Simulation summary

PtAg(110) slab (space group P4/nmm, tetragonal), film thickness 5.9 Å by r²SCAN+SOC -> D(E) averaged from about 0.2 eV below to about 0.2 eV above EF 0.778 states/eV per atom
SrCa2ZnN (space group P4/mmm), neutral Zn vacancy, 30-atom cell by PBEsol -> D(E) averaged from about 0.4 eV below to about 0.4 eV above EF 0.702 states/eV per atom
KHgTlTe(110) slab (space group F-43m, cubic), film thickness 8.5 Å by HSE06 (remark: doubtful: the cells may differ in a second way, such as a distortion that only some of them made, so their differences needn't come from the stated change) -> CBM depth below vacuum 2.84 eV
InSnTe, sheet by SG4 -> CBM depth below vacuum 4.24 eV
D022 NbPd3 by rMS-RPBEl -> D(E) averaged from about 0.4 eV below to about 0.4 eV above EF 0.481 states/eV per atom
TiAgZnIn (space group P4mm, tetragonal), point defect Cd_{In}, sublattice concentration 1/8 by HSE06 -> D(E) averaged from about 0.4 eV below to about 0.4 eV above EF 0.436 states/eV per atom
FeCo2Al8(001) slab (space group Immm, orthorhombic), film thickness 15.9 Å by LDA (remark: not the ground state) -> D(E) averaged from about 0.2 eV below to about 0.2 eV above EF 0.389 states/eV per atom, degree of spin polarisation around EF 0.62 %, maximum local spin moment 0.351 μ_B
Ag3Hg2In3Se8 (space group P-4, tetragonal) by PBEsol -> enthalpy of formation -0.33 eV atom⁻¹
Mg2GeO4 (space group Fddd), neutral Mg vacancy, 28-atom cell, from the pure elements by PBEsol+D3(BJ) (remark: doubtful: it includes the strain energy of another functional's geometry) -> formation enthalpy 8.99 eV
V3PtN (space group C2/m, monoclinic) by rev-vdW-DF2 -> calculated E_gap 0.00 eV
In2S3 (space group I41/amd) by DD-RSH-CAM -> calculated widest gap in the density of states around EF 2.051 eV, calculated energy of the lowest unoccupied state relative to the highest occupied state 2.051 eV [lab value: band gap 2.1 eV]
ordered In0.5Ga0.5O(11-20) slab (space group R-3m, rhombohedral), film thickness 6.0 Å by r²SCAN+D3(BJ)-ATM -> ionization potential (IP) 4.46 eV
Heusler ZrNi2Ga(110) slab (space group Fm-3m, cubic), film thickness 4.3 Å by rev-vdW-DF2 (remark: doubtful: it includes the strain energy of another functional's geometry) -> E_surf 1.78 J/m²
Mg2Sn5(101) slab (space group P4/mbm, tetragonal), film thickness 7.7 Å by LDA -> D(E) averaged from about 0.2 eV below to about 0.2 eV above EF 0.455 states/eV per atom
Cu2AlTeSe2 (space group Cm, monoclinic), point defect Cl_{Te}, sublattice concentration 1/6 by r²SCAN -> D(E) averaged from about 0.4 eV below to about 0.4 eV above EF 0.488 states/eV per atom
LaY4Al5 (space group P4/mmm) by r²SCAN+SOC -> D(E) averaged from about 0.4 eV below to about 0.4 eV above EF 0.415 states/eV per atom
GeSiC (space group P1, triclinic), neutral point defect Si_{Ge} (site 1 of 4), 48-atom host supercell by PBEsol -> D(E) averaged from about 0.4 eV below to about 0.4 eV above EF 0.150 states/eV per atom
RhCo2Ag (space group P3m1), Zn substituting for Co (next to 9 Co and 3 Rh), 1 in 18 by PBEsol -> ΔE_sub -0.07 eV
TaB2 (tantalum diboride) (space group I41/amd, tetragonal) by PBEsol (remark: without LO-TO splitting) -> top zone-centre optical mode 808 cm^-1
Hf2Ti3Ge4(010) slab (space group P21/c, monoclinic), film thickness 10.3 Å by optB88-vdW -> work function φ 3.66 eV
orthorhombic lanthanum yttrium oxide(100) slab, film thickness 12.1 Å by PBEsol -> E_surf 1.02 J/m²
Y2ZrAs3(110) slab (space group I4/mmm, tetragonal), film thickness 11.3 Å by HSE06 -> D(E) averaged from about 0.2 eV below to about 0.2 eV above EF 0.243 states/eV per atom
MgCr6P4 (space group P-6m2) by PBEsol -> D(E) averaged from about 0.4 eV below to about 0.4 eV above EF 1.004 states/eV per atom, degree of spin polarisation around EF -3.09 %, maximum local spin moment 0.514 μ_B
CaGe2O5 (space group Pbam) by PBEsol -> cell volume per atom 10.9 Å3/atom [lab value: CaGe2O5 (P1): volume 11.28 Å³/atom (diffraction)]